DFT-r2SCAN run on EuBeAsF (R-3m) finished: formation energy per atom = -1.98 eV atom⁻¹
r2SCAN (on a learned potential's structures, which DFT didn't relax again where its forces were small, with any size correction from that potential's own relaxations) run on CaHgO2 (R-3m), ion: Ca, by: vacancy, directions: 1 finished: calcium vacancy migration energy = 1.48 eV
r2SCAN ΔSCF with a full core hole run on H2N-Si-Si-OH dimer structure finished: ΔEB(O 1s) = 0.04 eV, left-atom Si 2p core level shift = 0.46 eV
VASP (HSE06) run on ⅓ Cl + ⅓ F + ⅓ H on diamond (111) at +1.1% strain finished: surface ionization potential = 6.79 eV, electron affinity energy = 1.55 eV
DFT-r2SCAN run on alpha-NaFeO2-type SrHfN2, neutral V_N defect, N-rich finished: defect formation enthalpy ΔHf = 2.61 eV
DFT-r2SCAN run on PrIr2P2 (P4/nmm) finished: volumetric mass density = 11.66 g cm⁻³, density of states at the Fermi level = 0.30 per eV per atom
Our DFT code (r2SCAN) run on Si:In (N_In = 10^17.15 cm⁻³, T_growth = 1050 °C) (remark: in holes, at the solubility limit) finished: log₁₀ of the upper limit on doping in cm⁻³ = 17.66
r2SCAN+rVV10 run on Rb2AgRhCl6 (P-3m1) finished: magnetic moment per atom = 0.00 Bohr magnetons per atom
Our DFT code (PBEsol) run on Al2O3: α-Al2O3 with 1 C, 1 Mg and 2 H added, and 2 Al removed, in charge state +2, structure e4a718 finished: energy change from the start = -0.21 eV
DFT-r2SCAN run on BeAl2O4 (Fd-3m) finished: formation energy per atom = -3.18 eV atom⁻¹; vs lab value: BeAl2O4 (chrysoberyl, Pnma): formation enthalpy = -2300.8 kJ/mol (298.15 K)
r2SCAN+rVV10 run on Ta2NbBi(001) surface (I4/mmm) finished: work function Φ = 4.10 eV
DFT-HSE06 run on HgIBr (Pmmn) finished: computed E_gap = 1.88 eV; vs lab value: HgIBr (alloy, Cmc21): band gap = 2.7 eV (approximate absorption edge from UV-vis diffuse reflectance)
DFT-r2SCAN run on Bi2MgZrO6 (R3) finished: formation energy per atom = -2.31 eV atom⁻¹
DFT-r2SCAN run on ordered Ba0.5Sr0.5Al3 (Pmma), H_i defect finished: E_bind (single H interstitial) = 0.54 eV, effective volume of one added hydrogen atom = -1.6 Å3, ΔM_tot of the cell on adding one H atom = 0.00 Bohr magnetons
DFT-r2SCAN run on LiTm2AsS2 (P-3m1) finished: formation energy per atom = -2.00 eV atom⁻¹
Our DFT code (PBEsol) run on In2O3: In2O3 with 1 F and 2 H added, structure 0c3bb5 finished: energy change from the start = -0.01 eV